Calculated properties

Sc2TeSe (space group P3m1), +1.6% biaxial strain in the (0001) plane, other dimensions held by PBE+D3(BJ) => elastic strain energy 4.281 meV/atom, average in-plane stress (tensile positive) 1.773 GPa
LiLaZrTiO6 (space group P2/m, No. 10) by HSE06 => theoretical E_g 3.4 eV
CdHgZn2Se4 (space group P3m1, No. 156) by PET-OMAD-S (machine-learned potential) => frequency of the lowest Γ-point optical mode (negative values denote imaginary frequencies) 23.14 cm-1
rock-salt SiC (space group Fm-3m) by SevenNet-0 (machine-learned potential) => relative energy E_rel (reference: R3m structure) 737.2 meV/atom
ZrCuP (space group P-62m, No. 189) by PBE (remark: doubtful) => electronic density of states near the Fermi level (within about 0.2 eV) 0.418 states/eV per atom
Sc2InAl2N5 (space group Immm, No. 71), -3% uniaxial strain parallel to [100] by r2SCAN => electron effective mass 0.70 m₀
AuAlF4 (space group Cmmm, No. 65) by r2SCAN+D3(BJ) => theoretical direct gap E_g,dir 1.237 eV
MgCu4O5 (space group R-3m, No. 166) by PBE => crystallographic density D_x 6.194 g/cm3, avg. NN distance r_NN 2.118 Å, lattice parameter a 3.014 Å, c lattice constant 36.66 Å, mean distance between the copper site and the 6 closest atoms 2.132 Å
InAlPAs (space group R3m, No. 160), shear strain of +4.5% between the [1-100] and [0001] directions by HSE06+D3(BJ) => theoretical direct gap E_g,dir 1.361 eV
InGaAl2N4 (space group I-4, No. 82), at 2.5 GPa by PBEsol => cell volume per atom 12 Å^3/atom
L10 AuCu (space group P4/mmm, No. 123), +1% biaxial strain parallel to (001) by PBEsol => electronic density of states near the Fermi level (within about 0.2 eV) 0.302 states/eV per atom
BaPbTi2O6 (space group Pmm2), +1.5% biaxial strain in the (001) plane by PBEsol => lattice parameter a 3.992 Å, b 7.968 Å, c lattice constant 4.011 Å, crystallographic density D_x 6.980 g/cm3, avg. NN distance r_NN 2.059 Å, minimum distance from Ba to its nearest neighbors 2.776 Å
orthorhombic magnesium silicon nitride by GLLB-SC => theoretical direct gap E_g,dir 7.274 eV; vs experimental value: MgSiN2 (Pna21): smallest direct gap 6.35 eV (film, optical transmittance)
C (space group Fd-3m), +1.5% uniaxial strain along [001] by PBEsol => cell volume per atom 6 Å^3/atom; vs experimental value: unstrained C (Fd-3m): volume 5.67 Å³/atom (323 K, diffraction)
Ni3Ag3Sn2 (space group P-4m2, No. 115) by PET-OMat-S (machine-learned potential) => Hill-averaged shear modulus G_H 23.11 GPa, Hill-averaged Young's modulus 64.94 GPa
La2V2O9 (space group C2/m, No. 12), at 7.5 GPa by PBEsol => maximum first-shell bond length around lanthanum 2.603 Å, relative volume change -5.035 %
Ba3ZrSn2O9 (space group P-3m1, No. 164) by MACE-MPA-0 (machine-learned potential) => cell volume per atom 15 Å^3/atom
ScInGa2O6 (space group P-3m1, No. 164) by PBEsol (remark: without LO-TO splitting) => top zone-centre optical mode 664 cm-1
TiMoN2 (space group P-6m2, No. 187) by PBE => ΔE_f -0.9 eV atom⁻¹
CuAu-ordered Ga2AsP by SCAN => frequency of the lowest Γ-point optical mode (negative values denote imaginary frequencies) 92.35 cm-1
Ga3AlS6 (space group R3, No. 146) by r2SCAN => cell volume per atom 18 Å^3/atom
hexagonal LaBr3 (space group P63/m), +2.4% biaxial strain in the (0001) plane by PBEsol => strain along the (0001) plane normal -2.225 %
BiTiO3 (space group R3m, No. 160) by MACE-MPA-0 (machine-learned potential) (remark: without LO-TO splitting) => top zone-centre optical mode 454 cm-1
Hg6SSe2Te3 (space group P3m1), +3.6% shear strain between [0001] and [1-100] by PBEsol => theoretical E_g 0.0 eV
LaVTe4 (space group P2/m, No. 10) by PET-OMat-S (machine-learned potential) (remark: doubtful: it includes the strain energy of another functional's geometry) => ΔE_f -0.6 eV atom⁻¹
Ru5Pt3Ni2 (space group P2/m, No. 10) by MACE-MPA-0 (machine-learned potential) => Hill-averaged shear modulus G_H 126.1 GPa, Hill-averaged Young's modulus 328.9 GPa, ν (Hill average) 0.304, v_L (polycrystal) 5.570 km/s, polycrystalline transverse sound velocity 2.957 km/s, θ_D^el 409.1 K
HfSSe, atomically thin sheet by RPBE => theoretical E_g 1.0 eV
IrAl2 (space group P4/mmm) by PBE => theoretical E_g 0.0 eV
RbAgO (space group I4/mmm, No. 139) by r2SCAN => crystallographic density D_x 4.748 g/cm3, avg. NN distance r_NN 2.310 Å, lattice parameter a 10.05 Å, c lattice constant 5.802 Å, mean distance between the rubidium site and the 4 closest atoms 2.869 Å; vs experimental value: a = 10.025, c = 5.67 Å
cristobalite-type BAsO4 (space group I-4), +3% uniaxial strain along [110], other dimensions held by PET-OMAD-S+D3(BJ) (machine-learned potential) => frequency of the lowest Γ-point optical mode (negative values denote imaginary frequencies) 203.2 cm-1
ScGe2GaTe5 (space group P3m1, No. 156) by LDA => electronic density of states near the Fermi level (within about 0.2 eV) 0.335 states/eV per atom
AuAlTeSe (space group P4/nmm, No. 129), -1.5% biaxial strain parallel to (001) by rev-vdW-DF2 => electronic density of states near the Fermi level (within about 0.2 eV) 0.228 states/eV per atom, elastic strain energy 5.226 meV/atom, average in-plane stress (tensile positive) -2.383 GPa